orthorhombic NiCoFe in Imm2
functional: DFT-LDA
remark: doubtful
density of states N(E) averaged over approximately E_F ± 0.2 eV: 1.685 states/eV per atom
spin polarization P close to the Fermi level: -10.27 %

monoclinic SnZrSe₄ in P2/m, 2D sheet, 2 layers
functional: r2SCAN meta-GGA
density of states N(E) averaged over approximately E_F ± 0.2 eV: 0.167 states/eV per atom

C5Si in P3m1, neutral C vacancy (site 1 of 5), under +0.75% of biaxial strain in the (0001) plane ({111} on the underlying cubic axes), 54-atom cell, Si-rich
functional: PBE+D3(BJ)
remark: doubtful: it includes the strain energy of another functional's geometry
formation energy E_f: 0.78 eV

hexagonal RhGe (112̄0) surface in P6₃mc, 7.4 Å film
functional: DFT-LDA
density of states N(E) averaged over approximately E_F ± 0.4 eV: 0.499 states/eV per atom

TiNiGe in Pnma, (010) surface, 5.6 Å film
functional: DFT (PBE)
γ_surf: 2.16 J/m²

hexagonal MoWS₄ in P6̄m2, Sc atom occupying a W lattice site, 1 in 4
functional: r2SCAN+D3(BJ)
remark: doubtful: the moment doesn't fit the electron count, so bands are partly filled on this k-mesh
calculated electronic gap between occupied and empty levels: 0.000 eV

Na3AsS4 in P-421c, (001) surface, 18.0 Å film
functional: DFT (PBE)
average nearest-neighbour interatomic distance: 2.458 Å
geometric slab thickness excluding atomic radii: 17.11 Å
smallest interatomic separation: 2.192 Å

orthorhombic CaF₂ (010) surface in Pmc2₁, 12.5 Å film
functional: r2SCAN meta-GGA
γ_surf: 0.79 J/m²
observed: CaF2 (Fm-3m): surface energy = 0.45 J/m² (298 K)

C14 VBe₂
functional: DFT (PBEsol)
remark: doubtful
density of states N(E) averaged over approximately E_F ± 0.4 eV: 0.691 states/eV per atom

rhombohedral OsLiO₃ in R3̄c
functional: r2SCAN meta-GGA
density of states N(E) averaged over approximately E_F ± 0.4 eV: 0.542 states/eV per atom

tetragonal Al₂AgCuS₄ in I4̄
functional: PET-OMat-S (machine-learned potential)
incompressibility: 73 GPa

α-PbO2-type GeO₂
functional: r2SCAN meta-GGA
calculated largest energy gap near the Fermi level: 2.657 eV
calculated electronic gap between occupied and empty levels: 2.657 eV
observed: GeO2 (rutile, P42/mnm): band gap = 4.68 eV

stishovite (SiO₂), (110) slab, 5.9 Å film
functional: DFT (PBE)
valence band maximum below the vacuum level: 8.11 eV
observed: SiO2 (amorphous): ionisation energy = 9.4 eV

trigonal GePbCSn (112̄0) surface in P3m1, 8.1 Å film
functional: DFT-LDA
valence band maximum below the vacuum level: 4.71 eV

tetragonal LaOI in P4/nmm
functional: r2SCAN+D3(BJ)
lattice parameter along the a axis: 4.149 Å
c-axis length: 9.164 Å
mass density: 5.932 g/cm^3
average nearest-neighbour interatomic distance: 2.753 Å
mean layer spacing: 9.164 Å
observed: a = 4.144, c = 9.126 Å

W3S4Se2 in Cm
functional: rev-vdW-DF2
formation enthalpy: -0.82 eV per atom

rhombohedral NbTaLiNaO₆ in R3, neutral vacant Li site, 40-atom cell
functional: DFT (PBEsol)
average displacement of first-nearest-neighbor atoms away from the defect site: 0.092 Å
greatest distance moved by any host atom: 0.140 Å

cubic CoMoSi in F4̄3m
functional: LAK
remark: doubtful: the average over energy may be far from the value at the Fermi level itself, and can even change the other way
density of states N(E) averaged over approximately E_F ± 0.4 eV: 0.741 states/eV per atom
spin polarization P close to the Fermi level: 87.30 %

monoclinic Zn₃Mg₄O₇ in Cm, neutral vacant O site (site 1 of 7), 28-atom cell, from the pure elements
functional: DFT (PBEsol)
formation energy E_f: 4.51 eV

hexagonal MoPI in P6₃mc, 2D sheet, 4 layers
functional: r2SCAN+rVV10
density of states N(E) averaged over approximately E_F ± 0.2 eV: 0.369 states/eV per atom

Rb2SiBrI5 in I4mm, (100) surface, 7.9 Å film
functional: DFT (PBEsol)
conduction band minimum below the vacuum level: 5.00 eV

hexagonal Sn₂Cr (0001) surface in P6₄22, 5.0 Å film
functional: DFT-LDA
remark: doubtful: it includes the strain energy of another functional's geometry
γ_surf: 0.77 J/m²

Hf3SnSe2S6 in C2/m
functional: r2SCAN+rVV10
ΔE_mix vs. P3̄m1 Sn₂SeS₃ and P3̄m1 Hf₂SeS₃: 41.32 meV/atom

trigonal Ge₂Sc₂S₅ in P3̄m1, 2D sheet, 2 layers
functional: rev-vdW-DF2
average nearest-neighbour interatomic distance: 2.595 Å
thickness d from the bottommost to the topmost atom: 27.29 Å
mean layer spacing: 15.16 Å